Calculated properties

Nb4AlCN4 (#160), at p = 7.5 GPa by r²SCAN -> lattice constant a 3.031 Å, c-axis lattice parameter 38.45 Å, density 7.598 g/cm³, mean nearest-neighbour distance 2.129 Å, average nearest-neighbor distance at the 6-coordinate Al site 2.064 Å
TiTaNbCo9 (#99) by PW91 -> mean atomic volume 11.7 Å³ per atom
MgVGeO5 (P-1) by PBE+U -> ΔH_f -2.50 eV/atom
InGaSTe (#6) by GGA-PBEsol -> calculated lowest direct band-gap energy E_dir 1.052 eV
Hf2Fe4SnC (P4/mmm), on the lattice of Ti2Fe4SnC by GGA-PBE (remark: doubtful) -> D(E) averaged from about 0.2 eV below to about 0.2 eV above E_F 0.218 states/eV per atom
hexagonal CsMgCl3 (#194) by HSE06@PBE -> calculated bandgap 6.45 eV; vs experiment: band gap 8.5 eV
Cu2NCl (#156) by PET-OMat-S (machine-learned potential) -> mean atomic volume 14.8 Å³ per atom
CdMnSe2 (#8) by LDA (remark: doubtful) -> harmonic mean of the directional hole effective masses 0.957 m₀
demicheleite-(Cl) (BiSCl) (Pnma), -1.5% biaxial strain in the (001) plane by PBE0@PBE -> calculated bandgap 3.18 eV; vs experiment: unstrained BiSCl (Pnma): band gap 1.9 eV (powder)
VCoNiSi6 (#107), (001) plane strained biaxially by +3% by GGA-PBE -> mean atomic volume 14.1 Å³ per atom
thortveitite-type In2Ge2O7 (C2/m) by PBE0@PBE -> calculated bandgap 4.19 eV; vs experiment: band gap 4.43 eV
ordered In0.25Al0.75P (#156), (11-20) plane strained biaxially by +2% by GFN1-xTB (tight binding) -> mean atomic volume 23.3 Å³ per atom